DFT results

Crystal & Symmetry & Case & lab value & Method & Result \\
\hline
SmMn$_{2}$C$_{2}$ & Fddd, #70 & - & - & PBE & lattice constant a 6.171 Å; lattice constant b 8.465 Å; lattice constant c 9.080 Å \\
NiO & R-3m & - & a = 4.18 Å (NaCl type, rhombohedrally distorted), density 6.79 g/cm³ (trigonal, 296 K, X-ray density) & PBE & lattice constant a 2.971 Å; lattice constant c 7.227 Å; density 6.735 g/cm³; mean distance to the nearest neighbour 2.096 Å \\
In$_{2}$GaAl$_{2}$Sb$_{5}$ & R3m, #160 & uniaxial strain ε = +1% along [1-100] & - & PBE & lattice constant a 4.547 Å; lattice constant c 55.32 Å; density 4.872 g/cm³; mean distance to the nearest neighbour 2.730 Å; shortest distance from Ga to its first shell of neighbours 2.692 Å; longest distance from Ga to its first shell of neighbours 2.754 Å \\
Hf$_{2}$CoPtSi$_{4}$ & Pm, #6 & (001) plane strained biaxially by +4.5% & - & LDA & lattice constant a 6.269 Å; lattice constant b 3.101 Å; lattice constant c 6.449 Å; density 9.582 g/cm³; mean distance to the nearest neighbour 2.448 Å; shortest distance from Hf to its first shell of neighbours 2.615 Å \\
NiNb$_{2}$S$_{5}$ & Cmcm, #63 & - & - & PBE+D3(BJ) & lattice constant a 3.351 Å; lattice constant b 11.88 Å; lattice constant c 15.03 Å; density 4.494 g/cm³; mean distance to the nearest neighbour 2.333 Å; shortest distance from Nb to its first shell of neighbours 2.435 Å \\
CuAl$_{4}$ & C2/m, #12 & under 10 GPa & - & LDA & lattice constant a 8.885 Å; lattice constant b 2.687 Å; lattice constant c 6.609 Å; density 4.219 g/cm³; mean distance to the nearest neighbour 2.570 Å; mean distance from the Cu site to its 12 nearest neighbours 2.632 Å \\
YZrCl2 & - & sheet & - & PBE & lattice constant a 3.579 Å; mean distance to the nearest neighbour 2.706 Å; height between the outermost atoms 6.099 Å; shortest distance from Cl to its first shell of neighbours 2.666 Å; longest distance from Cl to its first shell of neighbours 2.746 Å \\
Ca3NdMn2O8 & P4mm & - & - & PBE+U & lattice constant a 3.847 Å; lattice constant c 11.87 Å \\
Au$_{2}$IrV$_{2}$C$_{5}$ & Imm2, #44 & - & - & PBE & lattice constant a 2.674 Å; lattice constant b 12.26 Å; lattice constant c 6.589 Å \\
Na$_{6}$AsPS$_{4}$Se$_{4}$ & P1, #1 & (001) plane strained biaxially by -1% & - & PBEsol & lattice constant a 7.019 Å; lattice constant b 7.049 Å; lattice constant c 7.222 Å; density 3.199 g/cm³; mean distance to the nearest neighbour 2.443 Å; shortest distance from S to its first shell of neighbours 2.054 Å \\
V$_{2}$Pd$_{2}$Ag & Cmcm, #63 & - & - & PBE & lattice constant a 14.09 Å; lattice constant b 4.808 Å; lattice constant c 4.495 Å \\
dicalcium stannide & Pnma, #62 & - & a = 7.975, b = 5.044 Å (experimental column, on the paper's own axes), density 3.47 g/cm³ (single crystal, 273 K) & PBE & lattice constant a 7.804 Å; lattice constant b 5.131 Å; lattice constant c 9.600 Å; density 3.437 g/cm³; mean distance to the nearest neighbour 3.223 Å; shortest distance from Sn to its first shell of neighbours 3.160 Å \\
Ti$_{2}$TaPd$_{3}$Ge$_{3}$ & Amm2, #38 & - & - & r2SCAN & lattice constant a 3.764 Å; lattice constant b 11.34 Å; lattice constant c 6.591 Å; density 9.606 g/cm³; mean distance to the nearest neighbour 2.552 Å; shortest distance from Pd to its first shell of neighbours 2.449 Å \\
IrCo3Si4 & R3 & -1% biaxial strain in the (0001) plane & - & PBE & lattice constant a 6.340 Å; lattice constant c 7.925 Å; density 8.693 g/cm³; mean distance to the nearest neighbour 2.340 Å; shortest distance from Si to its first shell of neighbours 2.324 Å; longest distance from Si to its first shell of neighbours 2.919 Å \\
SnSi4C2Ge3 & Cm & +2% uniaxial strain along [001] & - & PBEsol & lattice constant a 12.14 Å; lattice constant b 3.642 Å; lattice constant c 9.050 Å; density 4.503 g/cm³; mean distance to the nearest neighbour 2.074 Å; shortest distance from Si to its first shell of neighbours 1.892 Å \\
GaAlNAs & R3m & - & - & PBE & lattice constant a 3.624 Å; lattice constant c 18.08 Å; density 4.496 g/cm³; mean distance to the nearest neighbour 2.077 Å \\
Ga$_{7}$CCl$_{12}$ & R-3, #148 & under 4 GPa & - & PBE & lattice constant a 12.55 Å; lattice constant c 8.812 Å; density 3.837 g/cm³; mean distance to the nearest neighbour 2.380 Å; shortest distance from C to its first shell of neighbours 2.274 Å; longest distance from C to its first shell of neighbours 2.274 Å \\
NiTa$_{5}$Sb$_{9}$ & P4/n, #85 & - & - & PBE & lattice constant a 8.713 Å; lattice constant c 8.398 Å \\
SrZrNi$_{10}$ & P6/mmm, #191 & - & - & PBE & lattice constant a 4.871 Å; lattice constant c 7.954 Å; density 7.779 g/cm³; mean distance to the nearest neighbour 2.483 Å \\
NiBi$_{2}$VO$_{6}$ & R3, #146 & - & - & PBE+U & lattice constant a 5.611 Å; lattice constant c 13.86 Å \\
zinc metasilicate & Ibam, #72 & uniaxial strain ε = +1.2% along [001] & unstrained ZnSiO3 (ilmenite, R-3): density 5.253 g/cm³ (X-ray density, powder X-ray diffraction) & PBE & lattice constant a 9.453 Å; lattice constant b 10.90 Å; lattice constant c 5.599 Å; density 3.257 g/cm³; mean distance to the nearest neighbour 1.704 Å; shortest distance from Si to its first shell of neighbours 1.635 Å \\
IrCu2 & I4/mmm & -0.5% biaxial strain in the (110) plane & - & PBEsol & lattice constant a 2.635 Å; lattice constant c 10.64 Å; density 14.36 g/cm³; mean distance to the nearest neighbour 2.531 Å; shortest distance from Cu to its first shell of neighbours 2.498 Å; longest distance from Cu to its first shell of neighbours 2.635 Å \\
CuSn$_{2}$ZnO$_{4}$ & P4mm, #99 & - & - & r²SCAN+D3(BJ) & lattice constant a 3.813 Å; lattice constant c 7.792 Å; density 6.309 g/cm³; mean distance to the nearest neighbour 2.034 Å; shortest distance from O to its first shell of neighbours 1.936 Å; longest distance from O to its first shell of neighbours 2.191 Å \\
ceria (CeO$_{2}$) & - & uniaxial strain ε = +3% along [111] & unstrained CeO2 (Fm-3m): density 7.22 g/cm³; unstrained CeO2 (fluorite, Fm-3m): a = 5.411 Å (powder, after six TPR/OSC redox cycles, XRD) & PBE & lattice constant a 5.482 Å; density 6.947 g/cm³; mean distance to the nearest neighbour 2.353 Å; shortest distance from O to its first shell of neighbours 2.353 Å; longest distance from O to its first shell of neighbours 2.435 Å; mean transverse strain -1.026 % \\
Ti$_{2}$CuZnSi$_{4}$ & P-4m2, #115 & (110) plane strained biaxially by +2.4% & - & PBEsol & lattice constant a 3.593 Å; lattice constant c 8.750 Å; density 4.956 g/cm³; mean distance to the nearest neighbour 2.521 Å; shortest distance from Cu to its first shell of neighbours 2.499 Å; longest distance from Cu to its first shell of neighbours 2.582 Å \\
W$_{2}$TeO$_{9}$ & P4/mmm, #123 & (001) plane strained biaxially by -2% & - & r2SCAN & lattice constant a 3.715 Å; lattice constant c 11.38 Å; density 6.755 g/cm³; mean distance to the nearest neighbour 1.866 Å; shortest distance from Te to its first shell of neighbours 1.858 Å; longest distance from Te to its first shell of neighbours 1.882 Å \\
SrLaNiO$_{4}$ & Cmcm, #63 & - & - & PBE+U & lattice constant a 5.444 Å; lattice constant b 12.52 Å; lattice constant c 5.475 Å \\
Sr$_{2}$GdReO$_{6}$ & Fm-3m, #225 & - & - & PBE+U & lattice constant a 8.419 Å \\
h-boron nitride & - & under 3 GPa & BN (hexagonal layered, AA' stacking, P63/mmc) at ambient pressure: a = 2.507, c = 6.671 Å (300 K, synchrotron powder XRD); BN (hexagonal, P63/mmc) at ambient pressure: density 2.3 g/cm³ & rev-vdW-DF2 & lattice constant a 2.503 Å; lattice constant c 6.168 Å; density 2.463 g/cm³; mean distance to the nearest neighbour 1.445 Å; shortest distance from N to its first shell of neighbours 1.445 Å; longest distance from N to its first shell of neighbours 1.445 Å \\
BiMn2ScO6 & R3 & -1.6% biaxial strain in the (0001) plane & - & PBE & lattice constant a 5.309 Å; lattice constant c 14.45 Å; density 6.493 g/cm³; mean distance to the nearest neighbour 2.031 Å; shortest distance from Bi to its first shell of neighbours 2.352 Å; longest distance from Bi to its first shell of neighbours 2.419 Å \\
cubic mercury telluride & F-43m, #216 & - & a = 6.461 Å (zinc-blende), density 8.17 g/cm³ & PBEsol & lattice constant a 6.518 Å; density 7.872 g/cm³; mean distance to the nearest neighbour 2.822 Å; shortest distance from Hg to its first shell of neighbours 2.822 Å; longest distance from Hg to its first shell of neighbours 2.822 Å \\
Bi & C2/m & - & Bi (rhombohedral, R-3m): density 9.8 g/cm³ (298 K) & PBEsol & lattice constant a 6.934 Å; lattice constant b 6.060 Å; lattice constant c 3.342 Å; density 10.74 g/cm³; mean distance to the nearest neighbour 3.177 Å; β of the conventional cell 113.0 ° \\